Cs2NaGdBr6 (Fm-3m)
functional: r2SCAN
atomic volume: 37.0 Å³ per atom

MoBi7Ag8F32 (No. 12)
functional: r2SCAN0
atomic volume: 15.0 Å³ per atom

Mo8Sc7CoBa16O48 (No. 69)
functional: r2SCAN+U
atomic volume: 13.7 Å³ per atom

Pt2MnSc (No. 225)
functional: r2SCAN
atomic volume: 16.4 Å³ per atom

CeCuAsH (P-3m1)
functional: r2SCAN
atomic volume: 16.3 Å³ per atom

Ag4AlIr3(SO4)8 (C2/m)
functional: HSE06
atomic volume: 13.1 Å³ per atom

CaPd2Ge2 (I4/mmm)
functional: r2SCAN
atomic volume: 18.8 Å³ per atom

rock-salt CaSe (Fm-3m)
functional: r2SCAN+rVV10
atomic volume: 25.8 Å³ per atom

hafnium (No. 229)
functional: r2SCAN
atomic volume: 22.2 Å³ per atom
measured: Hf (P63/mmc): volume = 22.35 Å³/atom (diffraction)

Ga15AuSe40 (No. 1)
functional: r2SCAN+rVV10
atomic volume: 25.7 Å³ per atom

Al11Mg17Si (No. 8)
functional: r2SCAN
atomic volume: 19.6 Å³ per atom

V3Sb4 (No. 12)
functional: r2SCAN
atomic volume: 22.6 Å³ per atom

TaY11F36 (No. 5)
functional: r2SCAN
atomic volume: 11.5 Å³ per atom

PrNaO2 (No. 141)
functional: r2SCAN
atomic volume: 15.9 Å³ per atom

ordered Rb0.5K1.5TeO3 (No. 147)
functional: r2SCAN
atomic volume: 21.1 Å³ per atom

NiGaSn (Cmce)
functional: r2SCAN
atomic volume: 16.8 Å³ per atom